formula, symmetry, case, experiment, functional, remark, result
cubic lead fluoride, -, -, volume = 18.02 Å³/atom (diffraction), MACE-MPA-0 (machine-learned potential), -, volume 18.1 Å³ per atom
YPO4, -, "(100) film, about 10 Å thick, with Se for the outermost O", -, WC, -, VBM depth below vacuum 4.58 eV
Sn2CuAu, -, "slab cut parallel to the (10-10) plane, ~7 Å thick, outermost Sn replaced by Ga", -, PBEsol, -, average nearest-neighbour interatomic distance 2.564 angstrom; separation of the outermost nuclei along the surface normal 4.727 angstrom; nearest-neighbor distance between a substituted site and the rest of the film 2.512 angstrom
Sc2SeTe2, -, "neutral Sc vacancy in a sheet, 35-atom cell", -, PBE, "doubtful: the moment doesn't fit the electron count, so bands are partly filled on this k-mesh", total spin moment m_s of the cell 1.996 μ_B; maximum local spin moment 0.230 μ_B
Hf2CSn MAX phase, -, "S atom occupying a C lattice site, 1/8 substitution", -, PBE, doubtful, mean density of states in a window of roughly ±0.4 eV centred on E_F 0.322 states/eV per atom
SnCrTe3, -, sheet, -, HSE06, -, VBM depth below vacuum 5.10 eV
ordered In1.5Al0.5O3, "R3, No. 146", "Zr atom occupying an Al lattice site, 1/4 substitution", -, PBE, doubtful, substitution energy E_sub -0.76 eV
Al6TaTi, "Cmmm, No. 65", "Sn atom occupying an Al lattice site (site 3 of 3), doped at 1 in 24, biaxially strained by +1.5% in the (001) plane (tetragonal {110})", -, LDA, -, mean density of states in a window of roughly ±0.4 eV centred on E_F 0.292 states/eV per atom
NbMoReS6, -, sheet, -, r²SCAN, -, lattice parameter a 3.203 angstrom; b 16.64 angstrom; separation of the outermost nuclei along the surface normal 3.170 angstrom
GaMgN, "P4/nmm, No. 129", "(100) face, 4.8 Å thick film", -, PBEsol, doubtful, mean density of states in a window of roughly ±0.2 eV centred on E_F 0.143 states/eV per atom
CuAuPtCo, "Pmm2, No. 25", "(110) face, 8.9 Å thick film", -, PBE, -, specific surface energy 1.27 J m-2
AlWZrC, "P-6m2, No. 187", "neutral Zr-site vacancy, 32-atom supercell, referenced to the pure elements", -, PBEsol, -, ΔE_f 4.11 eV
ZrHf2C3, "Immm, No. 71", "(001) face, 4.9 Å thick film", -, PBE, -, mean density of states in a window of roughly ±0.2 eV centred on E_F 0.518 states/eV per atom
ordered MoAs0.5P0.5, "Pmn2_1, No. 31", "(100) face, 6.5 Å thick film", -, r²SCAN, -, workfunction 4.40 eV
NiMnCl2Br2, "C2/m, No. 12", "2D form, N = 2 layers", -, rVV10, -, average nearest-neighbour interatomic distance 2.518 angstrom; separation of the outermost nuclei along the surface normal 9.233 angstrom; average layer-to-layer distance 6.076 angstrom
tetradymite (Bi2Te2S), R-3m, "sheet, 1 layer", -, LDA, -, electron affinity 4.62 eV
SnGe, P63mc, "Sb substituting for Ge, 1 in 18", -, LAK, doubtful, mean density of states in a window of roughly ±0.4 eV centred on E_F 0.125 states/eV per atom
ordered ZnS0.5Se0.5, "R3m, No. 160", "(11-20) face, 5.8 Å thick film", -, PBEsol, -, theoretical E_gap 2.09 eV
ordered Na0.5Li0.5BaAs, "P-62m, No. 189", "Se atom occupying an As lattice site (next to 6 Ba and 3 Na), 1/12 substitution", -, PBE, "doubtful: the moment doesn't fit the electron count, so bands are partly filled on this k-mesh", theoretical maximum gap around the Fermi energy 0.699 eV; theoretical energy separation between the highest filled and lowest empty states 0.000 eV
IrPt, R-3m, "neutral Pt-on-Ir antisite, 32-atom cell, Ir-rich", -, optB88-vdW, doubtful: it includes the strain energy of another functional's geometry, ΔE_f -0.28 eV
mercury sulfide (HgS), "P3_221, No. 154", "Bi atom occupying a S lattice site, 1/12 substitution", -, PBE+D3, -, total spin moment m_s of the cell 1 μ_B; maximum local spin moment 0.236 μ_B
AlGaNP, "P3m1, No. 156", "Pb atom occupying a Ga lattice site, 1/9 substitution", -, rSCAN, -, theoretical energy separation between the highest filled and lowest empty states 0.000 eV
MoWFe2Ga4Ge4, I-42m, -, -, AM05, -, mean density of states in a window of roughly ±0.4 eV centred on E_F 0.655 states/eV per atom; DOS spin polarization near E_F -27.32 %; maximum local spin moment 1.704 μ_B
Bi2Sb2Se3Te3, Cm, "(010) surface, 4.2 Å film", -, PBE, -, VBM depth below vacuum 4.97 eV
Al3CuHf2, "Cm, No. 8", "(010) face, 6.4 Å thick film", -, PBEsol, -, specific surface energy 1.89 J m-2
TaInS2Se2, "P2_1/c, No. 14", -, -, PBEsol, -, formation energy per atom -0.52 eV/atom
ordered Hf0.25Zr0.5Ti0.25Si, "Pm, No. 6", -, -, PW91, doubtful: it includes the strain energy of another functional's geometry, formation energy per atom -0.83 eV/atom
rhombohedral bismuth selenide, "R-3m, No. 166", -, "electron mass = 0.15 m_e (trigonal, density-of-states)", r2SCAN+D3(BJ), -, electron effective mass 0.13 m0
ordered Cd0.75Zn0.25Te0.5Se0.5, "Cmm2, No. 35", -, -, PBE, -, electron effective mass 0.05 m0
C15 Ir2Sc, "Fd-3m, No. 227", "neutral Sc-site vacancy, 24-atom supercell", -, PBEsol, -, mean density of states in a window of roughly ±0.4 eV centred on E_F 0.786 states/eV per atom
NbRu2Al, P4/mmm, -, -, PBE, -, softest optical mode frequency at q = 0 (negative if unstable) 151.9 cm⁻¹
ordered Hf0.25Zr0.25Ti0.5O2, "C222, No. 21", -, -, PBEsol, doubtful: the cell and its end members may not have kept one structure, formation energy referenced to the I-4m2 phases of HfTiO4 and ZrTiO4 0.648 meV atom⁻¹